Computed values

With r2SCAN+rVV10, we obtain for wurtzite BeTe [P63mc] an E_form of -0.5 eV per atom.

With r2SCAN+rVV10, we obtain for BaMg2O3 [Immm] an E_form of -2.9 eV per atom.

With r2SCAN+rVV10, we obtain for ZrCoIn [P-62m, hexagonal] an E_form of -0.3 eV per atom.

Calculations on cadmium orthoborate (Cd3(BO3)2) [P-1, triclinic] with DFT (r2SCAN) yield an E_form of -1.9 eV per atom.

Calculations on Y5V2O12 [P-1, triclinic] with r2SCAN+U yield an E_form of -3.5 eV per atom.

Calculations on Ag8MoSb7S8 [P1, triclinic] with r2SCAN+rVV10 yield an E_form of -0.1 eV per atom.

Calculations on La2Mn3CuGe4 [P-4m2] with DFT (r2SCAN) yield an E_form of -0.6 eV per atom.

Calculations on scheelite lutetium phosphate with hybrid DFT (HSE06) yield an E_form of -3.1 eV per atom. Measurements on LuPO4 (I41/amd) find a formation enthalpy of -3.378 eV/atom (powder, 298.15 K, oxide-melt solution calorimetry).